Computed values

Within DFT-HSE06, Sn2Ge3Si3 (Amm2) is found to have a calculated largest spacing between adjacent energy levels near the Fermi level of 0.444 eV and a calculated energy of the lowest unoccupied state relative to the highest occupied state of 0.444 eV.
H on the O site in B3 zinc oxide (doped with 6.25% hydrogen) was studied in WC, where its calculated largest spacing between adjacent energy levels near the Fermi level equals 1.425 eV and its calculated energy of the lowest unoccupied state relative to the highest occupied state equals 0.000 eV. Experimentally, undoped ZnO (zinc blende, F-43m) has a band gap of 3.27 eV.
Within HISS, monoclinic TiIn2F6 (C2/m, No. 12) is found to have a calculated largest spacing between adjacent energy levels near the Fermi level of 2.418 eV and a calculated energy of the lowest unoccupied state relative to the highest occupied state of 2.418 eV.
Within DFT-HSE06, Ga on the Ge site (site 4 of 6) in monoclinic Ge5Si (C2, No. 5) (substituted fraction x = 1/40) is found to have a calculated largest spacing between adjacent energy levels near the Fermi level of 1.008 eV and a calculated energy of the lowest unoccupied state relative to the highest occupied state of 0.000 eV.
A neutral At vacancy in monoclinic MgH4O2At2 (C2/m, No. 12) (simulation box of 36 atoms) was studied in DFT-r2SCAN, where its calculated largest spacing between adjacent energy levels near the Fermi level equals 1.978 eV and its calculated energy of the lowest unoccupied state relative to the highest occupied state equals 0.313 eV.
Within DFT-PBEsol, Bi substituting for P in Ag3PS4 (Pmn21) (1 in 4) is found to have a calculated largest spacing between adjacent energy levels near the Fermi level of 0.976 eV and a calculated energy of the lowest unoccupied state relative to the highest occupied state of 0.084 eV. As measured, undoped Ag3PS4 (Pmn21) has a band gap of 2.43 eV (powder, diffuse reflectance).
Within r2SCAN+D3(BJ), P on the Se site (next to 3 Cu and 1 Ta) in tetragonal ordered Cu3Ta0.5Nb0.5Se4 (I-4m2, No. 119) (substituted fraction x = 1/16) is found to have a calculated largest spacing between adjacent energy levels near the Fermi level of 1.417 eV and a calculated energy of the lowest unoccupied state relative to the highest occupied state of 0.000 eV.
tetragonal NbCs2SBr5 (I4mm, No. 107) was studied in DFT-HSE06, where its calculated largest spacing between adjacent energy levels near the Fermi level equals 2.420 eV and its calculated energy of the lowest unoccupied state relative to the highest occupied state equals 2.420 eV.
Within B1WC, Ruddlesden–Popper Ti2Sr3O7 is found to have a calculated largest spacing between adjacent energy levels near the Fermi level of 3.246 eV and a calculated energy of the lowest unoccupied state relative to the highest occupied state of 3.246 eV. In the lab, Ti2Sr3O7 (I4/mmm) shows a band gap of 3.2 eV (layered perovskite).
Within DFT (LDA), a neutral Te vacancy (site 2 of 4) in a sheet of Sb6SeTe8 (simulation box of 30 atoms) is found to have a calculated largest spacing between adjacent energy levels near the Fermi level of 0.493 eV and a calculated energy of the lowest unoccupied state relative to the highest occupied state of 0.493 eV.
Neutral Zr on the Lu site (site 1 of 2) in triclinic Zr3Lu4O12 (P-1, No. 2) (simulation box of 38 atoms) was studied in DFT-HSE06, where its calculated largest spacing between adjacent energy levels near the Fermi level equals 4.514 eV, its calculated energy of the lowest unoccupied state relative to the highest occupied state equals 1.272 eV, its net μ_spin per cell equals 1 μB and its maximum atom-resolved spin moment equals 0.281 μB.
Pd substituting for Mg in MgO2 (Pa-3) (1 in 16) was studied in DFT-HSE06, where its calculated largest spacing between adjacent energy levels near the Fermi level equals 3.385 eV, its calculated energy of the lowest unoccupied state relative to the highest occupied state equals 3.385 eV, its net μ_spin per cell equals 2 μB and its maximum atom-resolved spin moment equals 1.378 μB. As measured, MgO2 (Pa-3) has an optical gap of 4.41 eV (nanostructure, UV-Vis absorption).
Lu substituting for La (4-fold site) in La3O4At (P4/mmm) (1 in 12) was studied in DFT-HSE06, where its calculated largest spacing between adjacent energy levels near the Fermi level equals 3.623 eV and its calculated energy of the lowest unoccupied state relative to the highest occupied state equals 3.623 eV.
Li substituting for Na in NaNiSO4F (C2/c) (1 in 4) was studied in r2SCANh (remark: not the ground state), where its calculated largest spacing between adjacent energy levels near the Fermi level equals 4.665 eV, its calculated energy of the lowest unoccupied state relative to the highest occupied state equals 4.665 eV, its net μ_spin per cell equals 8 μB and its maximum atom-resolved spin moment equals 1.766 μB.
Pt on the Ge site in rutile germanium dioxide (P42/mnm, No. 136) (substituted fraction x = 1/8) was studied in AM05, where its calculated largest spacing between adjacent energy levels near the Fermi level equals 1.487 eV and its calculated energy of the lowest unoccupied state relative to the highest occupied state equals 1.487 eV. Experimentally, undoped GeO2 (rutile, P42/mnm) has a band gap of 4.68 eV.
Within DFT-HSE06, alpha-germanium telluride is found to have a calculated largest spacing between adjacent energy levels near the Fermi level of 0.766 eV and a calculated energy of the lowest unoccupied state relative to the highest occupied state of 0.766 eV. In experiments on it, the optical gap is 0.8 eV (crystalline, approximate absorption edge, probably Burstein-shifted above the true gap).
A neutral Hg vacancy (site 3 of 3) in Hg3Zn5S5Se3 (P3m1) (48-atom cell) was studied in r2SCANh (remark: doubtful: the k-mesh, or the interpolation on it, may be too coarse), where its calculated largest spacing between adjacent energy levels near the Fermi level equals 0.424 eV, its net μ_spin per cell equals 0.000 μB and its maximum atom-resolved spin moment equals 0.113 μB.
Within DFT-r2SCAN, a neutral S vacancy (site 3 of 3) in trigonal HgCd5S3Se3 (P3m1, No. 156) (simulation box of 36 atoms) is found to have a calculated largest spacing between adjacent energy levels near the Fermi level of 0.931 eV and a calculated energy of the lowest unoccupied state relative to the highest occupied state of 0.931 eV.
Within HISS, a 2D sheet of phosphorus (P) is found to have a calculated largest spacing between adjacent energy levels near the Fermi level of 1.905 eV and a calculated energy of the lowest unoccupied state relative to the highest occupied state of 1.905 eV.
monoclinic ordered Cs1.5K0.5AuP (Pm, No. 6) was studied in DSH, where its calculated largest spacing between adjacent energy levels near the Fermi level equals 1.806 eV and its calculated energy of the lowest unoccupied state relative to the highest occupied state equals 1.806 eV.
Within evGW@r2SCAN, monoclinic ordered In0.5Al0.5N (Cm, No. 8) is found to have a calculated largest spacing between adjacent energy levels near the Fermi level of 2.621 eV and a calculated energy of the lowest unoccupied state relative to the highest occupied state of 2.621 eV. Measurements on In0.5Al0.5N (alloy, wurtzite, P63mc) find an optical gap of 2.56 eV (film, sputtered on sapphire, degenerate n-type 10^20-10^21 cm-3, Burstein-Moss shifted).
Within DFT-HSE06, Se substituting for Zn in ZnMoO4 (P2/c) (1 in 4) (remark: doubtful: two programs disagree under PBEsol) is found to have a calculated largest spacing between adjacent energy levels near the Fermi level of 1.956 eV, a calculated energy of the lowest unoccupied state relative to the highest occupied state of 1.956 eV and a maximum atom-resolved spin moment of 0.499 μB. Measurements on undoped ZnMoO4 (wolframite, P2/c) find a band gap of 3.22 eV.
Within DD-RSH-CAM, a neutral Ga vacancy (4-fold site) in monoclinic gallium diiodide (GaI2) (C2, No. 5) (simulation box of 48 atoms) is found to have a calculated largest spacing between adjacent energy levels near the Fermi level of 1.943 eV, a calculated energy of the lowest unoccupied state relative to the highest occupied state of 1.943 eV, a net μ_spin per cell of 1 μB and a maximum atom-resolved spin moment of 0.341 μB.
Zn substituting for Mn in YMn3Al4O12 (Im-3) (1 in 6) was studied in DFT-HSE06 (remark: not the ground state; doubtful: the cells may be in different spin or electronic states, so their differences needn't come from the stated change), where its calculated largest spacing between adjacent energy levels near the Fermi level equals 2.993 eV, its calculated energy of the lowest unoccupied state relative to the highest occupied state equals 1.140 eV and its net μ_spin per cell equals 21 μB.
Neutral Ga on the Al site in tetragonal ordered Ga0.8Al0.2As (I-4m2, No. 119) (simulation box of 50 atoms) was studied in DFT-HSE06, where its calculated largest spacing between adjacent energy levels near the Fermi level equals 1.550 eV and its calculated energy of the lowest unoccupied state relative to the highest occupied state equals 1.550 eV. Experiment gives Ga0.8Al0.2As (alloy, F-43m) a band gap of 1.7 eV (film, host layers of quantum well solar cell).
Within DFT-HSE06, the neutral Li interstitial in cubic MnMgRb2F6 (Fm-3m, No. 225) (simulation box of 40 atoms) (remark: doubtful: the moment doesn't fit the electron count, so bands are partly filled on this k-mesh) is found to have a calculated largest spacing between adjacent energy levels near the Fermi level of 5.564 eV, a calculated energy of the lowest unoccupied state relative to the highest occupied state of 0.000 eV, a net μ_spin per cell of 20.75 μB and a maximum atom-resolved spin moment of 4.499 μB.
Mn on the Zr site in monoclinic zirconium germanate (ZrGeO4) (C2/c, No. 15) (substituted fraction x = 1/4) was studied in DFT-r2SCAN, where its calculated largest spacing between adjacent energy levels near the Fermi level equals 1.313 eV and its calculated energy of the lowest unoccupied state relative to the highest occupied state equals 1.313 eV.
orthorhombic AlGa3NP3 (Pmm2, No. 25) was studied in DD-RSH-CAM, where its calculated largest spacing between adjacent energy levels near the Fermi level equals 1.572 eV and its calculated energy of the lowest unoccupied state relative to the highest occupied state equals 1.572 eV.
Within vdW-DF2, Ga12Al2CN13 (C2) is found to have a calculated largest spacing between adjacent energy levels near the Fermi level of 1.887 eV and a calculated energy of the lowest unoccupied state relative to the highest occupied state of 0.000 eV.
A neutral Ga interstitial in Ga5N2As3 (C2) (30-atom cell) was studied in DFT-HSE06, where its calculated largest spacing between adjacent energy levels near the Fermi level equals 0.331 eV and its calculated energy of the lowest unoccupied state relative to the highest occupied state equals 0.000 eV.
Ga on the Pd site in orthorhombic PdK2S2 (Immm, No. 71) (substituted fraction x = 1/7) was studied in DFT-HSE06, where its calculated largest spacing between adjacent energy levels near the Fermi level equals 2.118 eV and its calculated energy of the lowest unoccupied state relative to the highest occupied state equals 0.000 eV.
Within DFT-PBEsol, Sc substituting for In (site 2 of 2) in In3Ga2N5 (I-4m2) (1 in 15) is found to have a calculated largest spacing between adjacent energy levels near the Fermi level of 0.319 eV and a calculated energy of the lowest unoccupied state relative to the highest occupied state of 0.319 eV.